First-principles data

PET-MAD-S 1.6 (machine-learned potential) predicts that CuS (space group P63mc) has a volume of 17 Å³/atom. As measured, CuS (P63/mmc) has a volume of 16.97 Å³/atom (diffraction).